Calculated properties

According to HSE06 hybrid DFT, Co2Nb3Ge4 [C2/m] (remark: doubtful) has a volume of 15.0 Å³ per atom. According to GLLB-SC, CsSrBi [P4/nmm] (at a pressure of 3 GPa) has a hole mass (harmonic mean over directions) of 0.875 m_e. According to rVV10, MnTe [P4/nmm] (remark: not the ground state) has a volume of 22.8 Å³ per atom. Measurements on MnTe (P63/mmc) find a volume of 25.70 Å³/atom (300 K, diffraction). At the SCAN+rVV10 level, NaBaTiBiO6 [F-43m] (-0.5% equibiaxial strain in (001)) shows a volume of 13.1 Å³ per atom. According to SevenNet-l3i5 (machine-learned potential), Ta2Zn2C [R-3m] has a shear modulus (Hill average) of 38.56 GPa, a Young's modulus (Hill average) of 105.1 GPa, an elastic constant C11 of 182.7 GPa, an elastic constant C12 of 98.11 GPa, an elastic constant C13 of 90.51 GPa and an elastic constant C33 of 227.2 GPa. At the HSE06 hybrid DFT level, MgCd4O5 [I4/m] (+2% axial strain in the [100] direction) shows a calculated smallest direct gap of 2.479 eV, an energy relative to the unstrained cell of 1.966 meV/atom and a uniaxial stress, positive in tension of 2.574 GPa. According to GGA-PBEsol, TiCu2Al [Fm-3m] has a volume of 13.3 Å³ per atom. In the lab, TiCu2Al (Fm-3m) shows a volume of 13.66 Å³/atom (diffraction). According to SevenNet-l3i5 (machine-learned potential), HfZrGe2O8 [Pm] has a shear modulus (Hill average) of 28.99 GPa, a Young's modulus (Hill average) of 78.41 GPa, a Poisson's ratio (Hill average) of 0.352, a longitudinal speed of sound in a polycrystal of 4.476 km/s, a transverse speed of sound in a polycrystal of 2.138 km/s and an elastic Debye temperature of 314.0 K. At the SCAN+rVV10 level, Rh4Co4Hg4Al3Ga [P-43m] (at a pressure of 6 GPa) shows a density of states within about 0.4 eV of the Fermi level of 0.473 states/eV per atom, a spin polarisation near the Fermi level of -15.65 % and a largest spin moment on one atom of 1.611 μB. At the r²SCAN+rVV10 level, WSbBi [I4/mmm] shows a lattice constant a of 3.241 Å, a lattice constant c of 29.33 Å, a density of 11.09 g/cm³ and a mean distance to the nearest neighbour of 2.877 Å. At the GGA-PBEsol level, FrCrS2 [R-3m] shows a formation energy of -0.82 eV per atom. At the SevenNet-0 (machine-learned potential) level, FeCo7 [Pmmm] shows a formation energy of 0.02 eV per atom. According to DD-PBE0, pyrite-type ZnO2 (+3% axial strain in the [110] direction) has a calculated band gap of 4.88 eV. In the lab, ZnO2 (Pa-3) shows a band gap of 4.6 eV (nanostructure, optical absorption). According to MS-B86bl, HfNbS3Te [P3m1] (+1.5% axial strain along [1-100] at fixed cross-section) has a density of states within about 0.2 eV of the Fermi level of 0.523 states/eV per atom. At the LAK level, oxammite (C2H10N2O5) (at a pressure of 2 GPa) shows a mean electron effective mass of 1.55 electron masses. At the r2SCAN meta-GGA level, Y6Rh2Al5ZnGe4 [Amm2] shows a density of states within about 0.4 eV of the Fermi level of 0.262 states/eV per atom. According to SG4, Pb4SSe2Te [P4/mmm] has an elastic constant C44 of 14.51 GPa, a Poisson's ratio (Hill average) of 0.275, a longitudinal speed of sound in a polycrystal of 3.282 km/s, a transverse speed of sound in a polycrystal of 1.829 km/s and an elastic Debye temperature of 197.8 K. At the r²SCAN-L level, Y2IrZn [P4/mmm] shows a formation energy of -0.66 eV per atom. At the HSE06+D3(BJ) level, C2H6Cd [P2_1/c] shows a calculated smallest direct gap of 5.022 eV. At the WC level, LiNaTa2O6 [Amm2] (remark: doubtful: it includes the strain energy of another functional's geometry) shows a formation energy of -2.66 eV per atom. At the r2SCAN meta-GGA level, CePdSi [P63/mmc] shows an elastic constant C44 of 36.78 GPa, a Poisson's ratio (Hill average) of 0.338, a longitudinal speed of sound in a polycrystal of 4.619 km/s, a transverse speed of sound in a polycrystal of 2.284 km/s and an elastic Debye temperature of 278.8 K. According to WC, FeB-type TiSi [Pnma] (+4.5% shear strain between [001] and [010]) has a density of states within about 0.2 eV of the Fermi level of 0.318 states/eV per atom. According to GGA-PBEsol, MnFe5Pd2 [Pmmm] (-1% equibiaxial strain in (001)) has a density of states within about 0.2 eV of the Fermi level of 0.841 states/eV per atom, a spin polarisation near the Fermi level of -42.52 %, a largest spin moment on one atom of 3.329 μB, an energy relative to the unstrained cell of 0.927 meV/atom and a mean in-plane stress, positive in tension of -0.994 GPa. At the optPBE-vdW level, Hg3Zn5S6Se2 [P3m1] (-1.6% equibiaxial strain in (0001)) shows a volume of 23.2 Å³ per atom. According to GGA-PBEsol, Ti4C3Pb [R-3m] has a volume of 12.5 Å³ per atom. At the PET-OMat-S (machine-learned potential) level, Ag2AuCu5 [Amm2] shows a volume of 14.1 Å³ per atom. According to HSE06 hybrid DFT, KSbSeTe [R3m] has a calculated smallest direct gap of 1.811 eV. According to r2SCAN meta-GGA, V3GeN2 [P6_3/mmc] (remark: doubtful: a missing or small moment may come from starting with too little spin, or none) has a density of 6.614 g/cm³, a mean distance to the nearest neighbour of 2.114 Å, a lattice constant a of 2.925 Å, a lattice constant c of 17.18 Å and a mean distance from the V site to its first shell of neighbours of 2.031 Å. At the HSE06 hybrid DFT level, Na2UO4 [Cmmm] (remark: without LO-TO splitting) shows a highest zone-center phonon frequency of 727 cm⁻¹. At the PET-OMat-S (machine-learned potential) level, Fe6BSi2 [P-62m] shows a formation energy of -0.34 eV per atom. At the SevenNet-0 (machine-learned potential) level, InAl4Sb2As3 [I-4m2] shows a formation energy of -0.31 eV per atom. At the rev-vdW-DF2 level, HfZrTiPtS8 [P2/m] shows a volume of 20.5 Å³ per atom.